{"formula": "Ba2Zn2SiAl", "sg": "P-6m2", "xc": "DFT-HSE06", "remark": "doubtful: it includes the strain energy of another functional's geometry", "E_form [eV/atom]": -0.28}
{"formula": "CaAgTeI", "sg": "R-3m", "xc": "DFT (LDA)", "remark": "without LO-TO splitting", "highest Γ-point phonon frequency [1/cm]": 223}
{"formula": "TaWPd2", "sg": "P4mm", "xc": "PET-MAD-S 1.6 (machine-learned potential)", "remark": "doubtful: the cell is unstable against strain in DFT", "VRH shear modulus G [GPa]": 53.00, "VRH-averaged elastic modulus E [GPa]": 146.8, "single-crystal elastic constant C11 [GPa]": 262.7, "single-crystal elastic constant C12 [GPa]": 245.3, "single-crystal elastic constant C13 [GPa]": 162.6, "single-crystal elastic constant C33 [GPa]": 269.3}
{"formula": "LiHg2TlTe2Se2", "sg": "C2", "xc": "MACE-MPA-0 (machine-learned potential)", "frequency of the lowest Γ-point optical mode (negative values denote imaginary frequencies) [1/cm]": 20.73}
{"formula": "RbNaSe", "sg": "P4/nmm", "xc": "DFT (LDA)", "average volume per atom [A^3/atom]": 28.4}
{"formula": "Al4NAs2Sb", "sg": "I-4", "xc": "DFT-r2SCAN", "E_form [eV/atom]": -0.56}
{"formula": "EuAg5", "sg": "F-43m", "xc": "HISS", "remark": "without LO-TO splitting", "highest Γ-point phonon frequency [1/cm]": 208}
{"formula": "AgTlI2", "sg": "I4/mcm", "case": "at 3 GPa", "experimental value": "AgTlI2 (I4/mcm) at ambient pressure: volume = 33.30 Å³/atom (diffraction)", "xc": "optPBE-vdW", "average volume per atom [A^3/atom]": 31.6}
{"formula": "Mg2Y", "sg": "I4/mmm", "xc": "DFT (LDA)", "remark": "without LO-TO splitting", "highest Γ-point phonon frequency [1/cm]": 232}
{"formula": "BaCN2", "sg": "R-3m", "case": "+1% biaxial strain in the (0001) plane, other dimensions held", "xc": "GW (G₀W₀@r2SCAN)", "computed smallest valence-to-conduction band gap at the same k-point [eV]": 5.706}
{"formula": "BeZnSn2P2As2", "sg": "P1", "xc": "AM05", "remark": "doubtful: it includes the strain energy of another functional's geometry", "E_form [eV/atom]": -0.17}
{"formula": "Ir6Al2B", "sg": "Fm-3m", "xc": "DFT-PBEsol", "E_form [eV/atom]": -0.39}
{"formula": "In2GaP2As", "sg": "Cm", "xc": "PET-OMat-S (machine-learned potential)", "E_form [eV/atom]": -0.27}
{"formula": "Sr2MnO3", "sg": "Immm", "case": "on the lattice of Sr2CuO3", "xc": "PET-OMat-S (machine-learned potential)", "remark": "without LO-TO splitting", "highest Γ-point phonon frequency [1/cm]": 521}
{"formula": "hexagonal Sc3In", "sg": "P63/mmc", "xc": "DFT-HSE06", "E_form [eV/atom]": -0.34}
{"formula": "SnPb3O6", "sg": "R3", "xc": "DFT-PBEsol", "polycrystalline shear wave velocity [km/s]": 1.397, "elastic-constant Debye temperature T_D [K]": 176.8}